crystal  space group  system  method  remark  result  lab value
barium lanthanum copper selenide BaLaCuSe3  Pnma  Ca_La, substitution level 1/8  HSE  -  calculated widest gap in the density of states around E_F 1.946 eV; calculated gap between the highest occupied and lowest unoccupied levels 0.000 eV  -
Al2Ga2Pt3IrZr4  Imm2  -  r²SCAN  -  atomic volume 17.3 A^3/atom  -
MgZn2O3  P-3m1  neutral Mg vacancy, 24-atom cell, from the pure elements  DFT-LDA  doubtful: it includes the strain energy of another functional's geometry  defect formation energy 6.90 eV  -
OsCsNO3  Pnma  (010)-oriented surface, 3.6 Å thick film  HSE  -  surface energy 0.10 J/m2  -
NiUSrBaO6  F-43m  -  HSE  -  shear modulus (VRH average) 56.77 GPa; E_Hill 148.3 GPa; largest local spin magnetic moment μ_spin 1.705 μ_B; Poisson's ratio (Hill) 0.307; polycrystalline longitudinal sound velocity 5.282 km/s; transverse sound velocity v_t of the polycrystalline aggregate 2.790 km/s  -
Al5GaN5P  R3  B_Al (site 1 of 3), substitution level 1/10  WC  doubtful: it includes the strain energy of another functional's geometry  substitution energy 1.40 eV  -
HgCdSSe  Cm  Br_S (site 1 of 4), substitution level 1/8  vdW-DF-cx  -  calculated gap between the highest occupied and lowest unoccupied levels 0.000 eV  -
molybdenum manganese iridium silicide MoMnIrSi  F-43m  (110)-oriented surface, 6.3 Å thick film  GGA-PBEsol  doubtful  E_vac − E_F 4.67 eV  -
cotunnite hafnia  -  Ru_Hf, substitution level 1/8  r²SCAN-L  doubtful  calculated widest gap in the density of states around E_F 1.283 eV  undoped HfO2 (P21/c): band gap 5.9 eV
Pd2Se3S  P-3m1  -  HSE03  -  D(E) averaged from about 0.4 eV below to about 0.4 eV above E_F 0.294 states/eV per atom  -
GaHf4C2Se  P-6m2  Si_Ga, substitution level 1/4  HSE  -  D(E) averaged from about 0.4 eV below to about 0.4 eV above E_F 0.201 states/eV per atom  -
Zr4Bi3  I-43d  neutral Zr interstitial, 28-atom cell  GGA-PBEsol  -  D(E) averaged from about 0.4 eV below to about 0.4 eV above E_F 0.715 states/eV per atom  -
In6GaTe4Se3  Cm  P substituting for Se (site 3 of 3), 1 in 9  PET-OMAD-S (machine-learned potential)  doubtful  substitution energy 0.76 eV  -
Ba2Sr4Te5S  P-1  -  GAM  doubtful  CBM effective mass 0.42 m_0  -
Ag-Cu compound Ag2Cu7  C2/m  -  MACE-MPA-0 (machine-learned potential)  -  formation energy 0.06 eV atom⁻¹  -
Ca3RuO6  R-3  neutral O vacancy (site 1 of 2), 40-atom cell  TM  -  total spin magnetic moment of the cell 10 μ_B; largest local spin magnetic moment μ_spin 1.784 μ_B  -
Sn2PtS6  C2/m  sheet, 2 layers  HSE06+D3  -  average nearest-neighbor distance ⟨d_NN⟩ 2.450 Å; vertical height h between the lowest and highest atoms 8.903 Å; mean interlayer distance 5.941 Å  -
KHfBr2Cl  Cmcm  -  SCAN  -  calculated band-gap energy 0.00 eV  -
CaMg2PBi  P3m1  (11-20)-oriented surface, 4.5 Å thick film  HSE  -  average nearest-neighbor distance ⟨d_NN⟩ 2.649 Å; film thickness measured between the outermost atomic centers 3.286 Å; shortest interatomic distance d_min 2.507 Å  -
Mo2CoNiSi2  R3m  Zn substituting for Si (4-fold site), 1 in 8  GGA-PBEsol  -  substitution energy 0.71 eV  -
Mg2ZnV2O8  C2/m  -  DFT-LDA  -  calculated band-gap energy 3.10 eV  -
Ga3In2P4As  Cm  neutral V_In (next to 4 P), relative to the pure elements, supercell of 30 atoms  r²SCAN+rVV10+SOC  doubtful: it includes the strain energy of another functional's geometry  defect formation energy 4.42 eV  -
Cu2Zr2Si2AsP  P4mm  neutral Cu_i, relative to the pure elements, supercell of 32 atoms  HSE  doubtful: it includes the strain energy of another functional's geometry  defect formation energy 1.37 eV  -
In4MnMgSe5S3  P1  -  GGA-PBEsol  -  crystal density 5.107 g/cm^3; average nearest-neighbor distance ⟨d_NN⟩ 2.561 Å; lattice parameter a 7.754 Å; b 7.765 Å; cell parameter along the c axis 7.769 Å; average bond length from S to its 4 closest atoms 2.586 Å  -